crystal; space group; case; functional; remark; volume [Å³ per atom]; expt.
V5Pd; Cmmm; -; r2SCAN+SOC; -; 13.4; -
HfNbV₂N₄; P3m1, no. 156; -; r2SCAN+rVV10; -; 9.8; -
Sc₂Co₃Ir; R3̄m, no. 166; -; SevenNet-l3i5 (machine-learned potential); -; 14.5; -
NbNi₂Si₂; I4/mmm, no. 139; -; DFT-r2SCAN; -; 12.8; -
ZrZn₅; Cmmm, no. 65; -; r2SCAN+SOC; -; 15.6; -
Al₂B₃P₄N; R3m, no. 160; -; DFT-r2SCAN; -; 13.9; -
RbPbTlBr6; P312; -0.75% biaxial strain in the (11-20) plane; PBEsol+D3; doubtful: it relaxed to a cell whose proportions differ from the given one's by over 8%; 35.8; -
tetragonal MoO₂; -; -; DFT-HSE06; -; 11.3; volume 11.02 Å³/atom (diffraction)
BaCu₂P₂; P4/nmm, no. 129; -; PET-OMat-S (machine-learned potential); -; 18.4; -
BaPdRhGe₂; I4̄m2, no. 119; -; TPSS; -; 21.2; -
B1 InN; -; -; DFT-r2SCAN; -; 12.7; InN (P63mc): volume 15.39 Å³/atom (diffraction)
Be₄HgS₅; R3m, no. 160; -; PET-MAD-S 1.6 (machine-learned potential); -; 16.3; -
ScRuCo₂C; P4/mmm, no. 123; +2% isotropic strain within the (001) plane; optB88-vdW; -; 12.3; -
SrNiRuGe₂; I4̄m2, no. 119; -; DFT-r2SCAN; -; 18.6; -
MgCdZn₃Te₅; R3m, no. 160; -; DFT-PBEsol; -; 30.2; -
WRu₅; P6̄2m, no. 189; -; r2SCAN+SOC; -; 13.9; -
Sn₃Ge₈Si; P3m1, no. 156; -; GFN1-xTB (tight binding); -; 25.9; -
Cr3Si-type Mo₃Pt; -; -; DFT-r2SCAN; -; 15.5; volume 15.50 Å³/atom (diffraction)
CoAu₅; Cmmm, no. 65; -; DFT-HSE06; not the ground state; 16.9; -
VRuIrGa; F4̄3m, no. 216; pressure: 1.5 GPa; MACE-MPA-0 (machine-learned potential); -; 13.6; -
AuCu₄Pd; F4̄3m, no. 216; -; r2SCAN+SOC; -; 13.0; -
Hf₂CN₄; P3̄m1, no. 164; -; optB88-vdW; -; 12.4; -
Ti₂AlN MAX phase; -; +1% isotropic strain within the (0001) plane; optB86b-vdW; -; 13.2; -
zinc-blende CdSe; F-43m; -1% uniaxial strain along [110]; mBEEF; -; 29.2; unstrained CdSe (P63mc): volume 28.05 Å³/atom (diffraction)